[optB88-vdW] beta-sodium ferrite: cell parameter a = 5.679 angstrom, lattice parameter b = 7.029 angstrom, unit-cell edge length c = 5.410 angstrom; vs experimental value: a = 5.672, b = 7.136, c = 5.377 Å (diffraction, on the paper's own axes)
[PBE0] scandium chloride (#148): average volume per atom = 30 A^3/atom; vs experimental value: volume 26.11 Å³/atom (293 K, diffraction)
[BEEF-vdW] Nd10OSe14 (#142): cell parameter a = 15.838 angstrom, unit-cell edge length c = 20.946 angstrom; vs experimental value: a = 15.598, c = 20.629 Å (293 K, diffraction)
[r2SCAN-L] B33 HfPt (#63): cell parameter a = 3.408 angstrom, lattice parameter b = 10.341 angstrom, unit-cell edge length c = 4.289 angstrom
[HSE06] Tl4Nb2S11 (#2): calculated Eg = 2.1 eV
[optB86b-vdW] tolbachite (copper(II) chloride) (#12) (remark: in its own antiferromagnetic order): net spin moment = 0.0 μB/atom
[MS2] α-sodium iridate: average volume per atom = 11 A^3/atom
[HSE06] neodymium scandate (#62) (remark: 4f levels left out): calculated Eg^dir = 6.17 eV; vs experimental value: NdScO3 (Pnma): band gap 5.52 eV (film, ellipsometry)
[RPBE] orthorhombic iodine (remark: it relaxed far from the starting structure; of the electrons alone, at long wavelengths): refractive index = 2.37, n_max − n_min = 1.75; vs experimental value: refractive index 3.34 (at 1800 nm)
[vdW-DF3-opt2] alpha-alumina (#167): compression modulus = 241 GPa; vs experimental value: bulk modulus 239 GPa (powder, X-ray diffraction under hydrostatic compression)
[vdW-DF-cx] alunite (KAl3(SO4)2(OH)6): polycrystalline shear modulus G = 52.6 GPa, E (polycrystalline average) = 123 GPa, ν_iso = 0.171, single-crystal elastic constant C11 = 185 GPa, single-crystal elastic constant C12 = 45.7 GPa, single-crystal elastic constant C13 = 24.4 GPa
[optB88-vdW] rock-salt EuSe (Fm-3m): compression modulus = 48 GPa; vs experimental value: bulk modulus 52 GPa (cubic)
[BEEF-vdW, with its ensemble's spread] hexagonal copper(II) sulfide: E_form = -0.2 eV/atom; vs experimental value: formation enthalpy -53.1 kJ/mol (covellite, 298.15 K)
[r²SCAN] CuSiO3·H2O (#148): average volume per atom = 10 A^3/atom; vs experimental value: volume 9.34 Å³/atom (diffraction)
[r2SCAN-L] MoPt2-type VPt2: E_form = -0.5 eV/atom; vs experimental value: formation enthalpy -111.6 kJ/mol (direct synthesis calorimetry at 1473 K)
[HSE06] cubic calcium zirconate (#221): cell parameter a = 4.102 angstrom; vs experimental value: a = 4.02 Å (diffraction)